Computed values

trigonal Al₄YMg [P3̄m1], Au_Mg, 1 in 6 by TM => density of states within about 0.4 eV of the Fermi energy 0.442 states/eV per atom
tetragonal SnRh₂Y₃ [P4/mmm] by mBEEF => density of states within about 0.2 eV of the Fermi energy 0.469 states/eV per atom
Bi4Sb2Se9 [C2/m] by N12 (remark: doubtful: it includes the strain energy of another functional's geometry) => enthalpy of formation -0.33 eV atom⁻¹
tetragonal PtIr₂Fe (100) surface [I4̄m2], 7.6 Å film by PBEsol => magnetic moment 0.86 μB/atom
Ti₂Hf₂Se₇Te, 2D slab by HSE06 => density of states within about 0.4 eV of the Fermi energy 0.154 states/eV per atom
TiMn2Ga5 [I4/mmm], (100) surface, 5.7 Å film by PBEsol+DMFT => largest screened d-shell local moment in the paramagnetic phase 3.164 μB, largest instantaneous d-shell magnetic moment 3.393 μB
tetragonal NdOBr [P4/nmm] by HISS => magnetic moment 1.00 μB/atom
Sb2SeTe2 [P21/m] by r2SCAN+D3(BJ) => volume 31.2 Å³/atom [experiment: Sb2SeTe2 (R-3m): volume 30.32 Å³/atom (302 K, diffraction)]